First-principles data

A P-for-O substitution in rock-salt barium oxide (site fraction 1/16) was studied in r²SCAN, where its a-axis lattice constant equals 5.615 Å, its avg. dopant–NN distance (6 neighbors) equals 3.014 Å and its ΔV_atom/V_atom equals 3.909 %.
A Pb-for-Si substitution in hexagonal strontium gold silicide (SrAuSi) [P-6m2, #187] (site fraction 1/8) was studied in r²SCAN, where its a-axis lattice constant equals 4.359 Å, its cell length c equals 4.593 Å, its avg. dopant–NN distance (3 neighbors) equals 2.799 Å and its ΔV_atom/V_atom equals 2.484 %.
In experiments on SrCuBi (P63/mmc), a = 4.62, c = 8.84 Å (single crystal, single-crystal X-ray photographs). Within r²SCAN, hexagonal Sr-Cu-Bi compound SrCuBi [P63/mmc, #194] is found to have an a-axis lattice constant of 4.631 Å, a cell length c of 8.947 Å, a volumetric mass density of 7.197 g/cm3, a nearest-neighbor distance averaged over all atoms of 2.945 Å and a minimum interatomic distance of 2.674 Å.
Within r²SCAN, orthorhombic ordered AlAs0.5Sb0.5 [Pmm2, #25] is found to have an a-axis lattice constant of 4.189 Å, a cell length b of 12.63 Å and a cell length c of 5.899 Å.
Within GGA-PBEsol, a P-for-S substitution (site 1 of 2) in monoclinic Ge5S2SeTe2 [Cm, #8] (25% P-doped) (remark: doubtful: the k-mesh, or the interpolation on it, may be too coarse) is found to have an a-axis lattice constant of 28.56 Å, a cell length b of 3.924 Å, a cell length c of 4.122 Å, an avg. dopant–NN distance (3 neighbors) of 2.483 Å and a ΔV_atom/V_atom of -1.966 %.
Within r²SCAN, Ru substituting for Ir in IrO2 [P42/mnm] (1 in 8) is found to have an a-axis lattice constant of 4.486 Å, a cell length c of 3.155 Å, an avg. dopant–NN distance (6 neighbors) of 1.974 Å and a ΔV_atom/V_atom of -0.270 %.
Zr substituting for Nb in NbVInC [P-3m1] (1 in 8) was studied in r²SCAN, where its a-axis lattice constant equals 3.129 Å, its cell length c equals 13.93 Å, its avg. dopant–NN distance (3 neighbors) equals 2.252 Å and its ΔV_atom/V_atom equals 0.996 %.
Within r²SCAN, Ga2AlN2As [P3m1] is found to have an a-axis lattice constant of 3.401 Å and a cell length c of 17.15 Å.
Within r²SCAN, a Hf-for-Zr substitution in monoclinic zirconium tantalum tungsten carbide (Zr2Ta2WC5) [C2/m, #12] (site fraction 1/6) is found to have an a-axis lattice constant of 5.545 Å, a cell length b of 3.201 Å, a cell length c of 13.17 Å, an avg. dopant–NN distance (6 neighbors) of 2.298 Å and a ΔV_atom/V_atom of -0.276 %.
In the lab, PbTe (altaite, Fm-3m) shows a density of 8.16 g/cm³ (293 K). Within r²SCAN, PbTe [P63/mmc] is found to have an a-axis lattice constant of 4.543 Å, a cell length c of 7.928 Å, a volumetric mass density of 7.845 g/cm3, a nearest-neighbor distance averaged over all atoms of 3.288 Å and a minimum interatomic distance of 3.288 Å.
trigonal Cd4Zn2S5Te [P3m1, #156] was studied in r²SCAN, where its a-axis lattice constant equals 4.128 Å and its cell length c equals 20.24 Å.
A P-for-Se substitution in a sheet of SnSe2 (tin diselenide) (site fraction 1/24) was studied in r²SCAN, where its a-axis lattice constant equals 3.822 Å, its z_max − z_min of the atomic positions equals 3.247 Å, its avg. dopant–NN distance (3 neighbors) equals 2.598 Å and its per-atom area change ΔA/A_0 equals -0.679 %.
Within GGA-PBEsol, Gd substituting for Tb in Ba2TbSbO6 [Fm-3m] (1 in 4) is found to have an a-axis lattice constant of 8.434 Å, an avg. dopant–NN distance (6 neighbors) of 2.229 Å and a ΔV_atom/V_atom of 0.265 %.
Within r²SCAN, a Sb-for-Sn substitution in tetragonal rhodium zinc tin silicide (Rh4Zn2SnSi) [P4/mmm, #123] (site fraction 1/4) is found to have an a-axis lattice constant of 4.122 Å, a cell length c of 6.548 Å, an avg. dopant–NN distance (14 neighbors) of 2.861 Å and a ΔV_atom/V_atom of 0.106 %.
Within GGA-PBEsol, a (110)-oriented film of Ti-Mo compound TiMo2 (~11 Å thick) is found to have an a-axis lattice constant of 4.403 Å, a cell length b of 9.484 Å, a nearest-neighbor distance averaged over all atoms of 2.624 Å and a z_max − z_min of the atomic positions of 8.670 Å.
Within r²SCAN, hexagonal barium silver gold antimonide (Ba2AgAuSb2) [P-6m2, #187] is found to have an a-axis lattice constant of 4.828 Å and a cell length c of 9.379 Å.